First-principles data

## AlSb, (111)-plane biaxial strain: +1%
r2SCAN+SOC results
mean atomic volume: 30.0 Å³/atom
observed: unstrained AlSb (F-43m): volume 28.86 Å³/atom (diffraction)

## Al3As3InP [Pm, No. 6], uniaxially strained by -2.4% along [001]
GW (G0W0@PBE) results
calculated band gap Eg: 1.76 eV

## B2Hf [P6/mmm, No. 191], in the NbB2 lattice
RPBE results
near-Fermi-level density of states (DOS, window half-width ≈ 0.2 eV): 0.093 states/eV per atom

## Al2LuO6Sc [P-3m1, No. 164]
PBE results
ΔEf: -3.30 eV atom⁻¹

## AlBi2O6Ru [P4/mmm, No. 123]
vdW-DF-cx results
near-Fermi-level density of states (DOS, window half-width ≈ 0.2 eV): 0.386 states/eV per atom

## MgZnO2 [R-3m]
HSEsol results
calculated minimum vertical band gap: 4.010 eV
observed: MgZnO2 (alloy, P63mc): band gap 4.5 eV (film)

## Bi2ClLuO4 [P4/mmm, No. 123], (001)-plane biaxial strain: -0.5%
PBEsol+D3 results
mean atomic volume: 15.6 Å³/atom
observed: unstrained Bi2ClLuO4 (P4/mmm): volume 16.18 Å³/atom (diffraction)

## Ni2O7Sn2 [Fd-3m, No. 227]
r2SCAN results
net magnetic moment μ: 0.18 μB/atom

## AlIn [R-3m]
r2SCAN results
ΔEf: 0.22 eV atom⁻¹

## CdLi2Pd [Fm-3m, No. 225]
r2SCAN results
remark: without LO-TO splitting
highest phonon wavenumber at q = 0 (without LO–TO splitting): 400 cm⁻¹

## BrMg2P [R3m, No. 160], in the Mg2AsBr lattice
LDA results
Hill-averaged shear modulus GH: 11.45 GPa
VRH Young's modulus: 30.02 GPa
C11: 58.06 GPa
C12: 27.28 GPa
C13: 12.80 GPa

## AlInSb2 [Pmn21, No. 31], (100)-plane biaxial strain: +0.75%
SevenNet-l3i5 (machine-learned potential) results
remark: without LO-TO splitting
highest phonon wavenumber at q = 0 (without LO–TO splitting): 257 cm⁻¹

## Al6P5As [P3m1]
MACE-MPA-0 (machine-learned potential) results
remark: without LO-TO splitting
highest phonon wavenumber at q = 0 (without LO–TO splitting): 445 cm⁻¹

## BC8 Si
LDA results
remark: doubtful
Hill-averaged shear modulus GH: 60.83 GPa
VRH Young's modulus: 148.5 GPa
Poisson's ratio νH in the Hill approximation: 0.221
Vickers hardness (empirical model): 9.186 GPa
longitudinal wave speed cL in a polycrystal: 8.009 km/s
transverse elastic wave velocity in the polycrystal: 4.795 km/s
observed: Si (Fd-3m): shear modulus 66.5 GPa, Vickers hardness 12 GPa, longitudinal speed of sound 9050 m/s, or 9.05 km/s (average value), transverse speed of sound 5.84 km/s (approximate); Si (cubic, Fd-3m): Poisson's ratio 0.28; Si (phase not stated): Young's modulus 160 GPa (polycrystal, microscale structure)

## Zr2S3Se [P-6m2]
PBE+D3(BJ) results
remark: doubtful
near-Fermi-level density of states (DOS, window half-width ≈ 0.4 eV): 0.257 states/eV per atom

## Al3GaIn2P6 [Cm, No. 8]
PBE results
harmonic mean of the directional hole effective masses: 0.326 m₀

## Hf4S7Se [R3m, No. 160]
PBE results
remark: doubtful
c-axis lattice parameter: 17.99 Å

## bcc Co
PBEsol results
near-Fermi-level density of states (DOS, window half-width ≈ 0.2 eV): 1.488 states/eV per atom
⟨vF⟩: 3.160 10⁵ m/s
degree of spin polarisation around EF: -80.59 %
maximum local spin moment: 1.700 Bohr magnetons
observed: Co (Im-3m): ordered moment 1.7 μB (film, for Co)

## alpha-Zn3P2 [P42/nmc], +1.6% uniaxial strain along [100], other dimensions held
PBEsol+D3 results
calculated band gap Eg: 0.35 eV
observed: unstrained Zn3P2 (P42/nmc): band gap 1.5 eV (300 K, direct)

## AlGaO6Sc2 [P-6m2, No. 187]
r2SCAN results
ΔEf: -3.27 eV atom⁻¹

## In2GaAlO4 [P-31m], -0.5% biaxial strain in the (0001) plane
PET-OMAD-S (machine-learned potential) results
strain energy: 0.698 meV per atom
average in-plane stress (tensile positive): -1.875 GPa

## HfN4O2Si2Zr [P1, No. 1], in the HfGeSi2N4O2 lattice
PBE results
average nearest-neighbor distance: 1.773 Å
Zr-site bond length averaged over the 4 nearest neighbours: 2.030 Å

## beta-cristobalite O2Si [Fd-3m, No. 227], uniaxially strained by -2.4% along [111]
PET-OMAD-S+D3(BJ) (machine-learned potential) results
minimum optical phonon frequency ω_min at the Γ point (imaginary modes negative): -117.8 cm⁻¹

## CaMg4Y [P-6m2, No. 187], (0001)-plane biaxial strain: -0.8%
WC results
mean atomic volume: 25.9 Å³/atom